Calculated properties

In5N2P3 in Imm2, #44 by PET-OMat-S (machine-learned potential) (remark: without LO-TO splitting) => maximum zone-center phonon frequency (no LO-TO splitting) 473 cm-1
In2AlMnEu in P4/mmm, #123 by PET-OMat-S (machine-learned potential) (remark: without LO-TO splitting) => maximum zone-center phonon frequency (no LO-TO splitting) 426 cm-1
ordered K0.5Rb0.5CdCoCl6 in C2, #5 by PET-OMat-S (machine-learned potential) (remark: without LO-TO splitting) => maximum zone-center phonon frequency (no LO-TO splitting) 324 cm-1
CdSiBr6 in R-3, #148 by WC (remark: without LO-TO splitting) => maximum zone-center phonon frequency (no LO-TO splitting) 313 cm-1
Co8AgNiPt2 in P2/m, #10 by EAM (force field) (remark: without LO-TO splitting) => maximum zone-center phonon frequency (no LO-TO splitting) 286 cm-1
ordered ZnSe0.8Te0.2 in I4/mmm, #139 by MACE-MPA-0 (machine-learned potential) (remark: without LO-TO splitting) => maximum zone-center phonon frequency (no LO-TO splitting) 170 cm-1
ZnCu2LiSc4 in R-3m, #166 by PBEsol (remark: without LO-TO splitting) => maximum zone-center phonon frequency (no LO-TO splitting) 375 cm-1
Ta4ReWMnFe in Pmm2 by PET-OMat-S (machine-learned potential) (remark: without LO-TO splitting) => maximum zone-center phonon frequency (no LO-TO splitting) 267 cm-1
Al7NiPt2Ru4 in C2/m, #12 by PBEsol (remark: without LO-TO splitting) => maximum zone-center phonon frequency (no LO-TO splitting) 384 cm-1
Sc6TiV3Ag2 in I4mm by MACE-MPA-0 (machine-learned potential) (remark: not the ground state; without LO-TO splitting) => maximum zone-center phonon frequency (no LO-TO splitting) 209 cm-1
YInMn2O7 in Imma by PET-OMat-S (machine-learned potential) (remark: without LO-TO splitting) => maximum zone-center phonon frequency (no LO-TO splitting) 673 cm-1
Cl in Cmce, #64, pressure: 6 GPa by r2SCAN+D3(BJ) (remark: without LO-TO splitting) => maximum zone-center phonon frequency (no LO-TO splitting) 493 cm-1; vs expt.: Cl (Cmce) at ambient pressure: highest zone-centre phonon 539 cm⁻¹ (Raman spectroscopy)
Sn4CuAuPd2 in P-3m1, #164 by HSE06 (remark: without LO-TO splitting) => maximum zone-center phonon frequency (no LO-TO splitting) 205 cm-1
GaB3N4 in Imm2 by PET-MAD-S 1.6+D3(BJ) (machine-learned potential) (remark: without LO-TO splitting) => maximum zone-center phonon frequency (no LO-TO splitting) 1595 cm-1
C8H5NiS5 in P2_1, #4, pressure: 6 GPa by MACE-MPA-0+D3(BJ) (machine-learned potential) (remark: doubtful: it relaxed to a cell whose proportions differ from the given one's by over 8%; without LO-TO splitting) => maximum zone-center phonon frequency (no LO-TO splitting) 3192 cm-1
SnSi4O9 in C2 by MACE-MPA-0 (machine-learned potential) (remark: without LO-TO splitting) => maximum zone-center phonon frequency (no LO-TO splitting) 1043 cm-1
MoTa2As6 in C222, #21 by PET-OMAD-S (machine-learned potential) (remark: doubtful: it relaxed to a cell whose proportions differ from the given one's by over 8%; without LO-TO splitting) => maximum zone-center phonon frequency (no LO-TO splitting) 225 cm-1
Pt3Co3MoTi in P-4m2, #115 by EAM (force field) (remark: without LO-TO splitting) => maximum zone-center phonon frequency (no LO-TO splitting) 282 cm-1
HfTi2C in P6_3/mmc, #194 by r2SCAN (remark: without LO-TO splitting) => maximum zone-center phonon frequency (no LO-TO splitting) 605 cm-1
SnNiCo2 in P4/mmm, #123 by GAM (remark: without LO-TO splitting) => maximum zone-center phonon frequency (no LO-TO splitting) 272 cm-1
Ga2Au2ScMg2 in R-3m, #166 by PET-OMat-S (machine-learned potential) (remark: without LO-TO splitting) => maximum zone-center phonon frequency (no LO-TO splitting) 271 cm-1
VFe6Ir in P4/mmm by SevenNet-0 (machine-learned potential) (remark: without LO-TO splitting) => maximum zone-center phonon frequency (no LO-TO splitting) 228 cm-1
RhCdTe in F-43m, #216 by SevenNet-l3i5 (machine-learned potential) (remark: without LO-TO splitting) => maximum zone-center phonon frequency (no LO-TO splitting) 131 cm-1
ordered Sn0.5Si0.5P in I-42d, #122 by PET-MAD-S 1.6 (machine-learned potential) (remark: without LO-TO splitting) => maximum zone-center phonon frequency (no LO-TO splitting) 484 cm-1
Sr2HfSe4 in P21/m by PET-OMat-S (machine-learned potential) (remark: without LO-TO splitting) => maximum zone-center phonon frequency (no LO-TO splitting) 260 cm-1
ordered Mg0.5Cd0.5GeO2 in Pmm2, #25 by SevenNet-0+D3(BJ) (machine-learned potential) (remark: doubtful: it relaxed to a cell whose proportions differ from the given one's by over 8%; without LO-TO splitting) => maximum zone-center phonon frequency (no LO-TO splitting) 611 cm-1
Bi2InS4 in Pbam, #55 by MACE-MPA-0 (machine-learned potential) (remark: doubtful: it relaxed to a cell whose proportions differ from the given one's by over 8%; without LO-TO splitting) => maximum zone-center phonon frequency (no LO-TO splitting) 253 cm-1
Ni7Nb in Fm-3m, #225 by PBEsol (remark: without LO-TO splitting) => maximum zone-center phonon frequency (no LO-TO splitting) 286 cm-1
YPtPO in P4/nmm by SevenNet-0 (machine-learned potential) (remark: doubtful: it relaxed to a cell whose proportions differ from the given one's by over 8%; without LO-TO splitting) => maximum zone-center phonon frequency (no LO-TO splitting) 430 cm-1
Ag2MgI4 in Cmmm by PBEsol (remark: without LO-TO splitting) => maximum zone-center phonon frequency (no LO-TO splitting) 227 cm-1
CdSnCl6 in P312 by PBEsol+D3 (remark: without LO-TO splitting) => maximum zone-center phonon frequency (no LO-TO splitting) 303 cm-1
AlNi12P3 in P4/mmm, #123 by SevenNet-0 (machine-learned potential) (remark: without LO-TO splitting) => maximum zone-center phonon frequency (no LO-TO splitting) 284 cm-1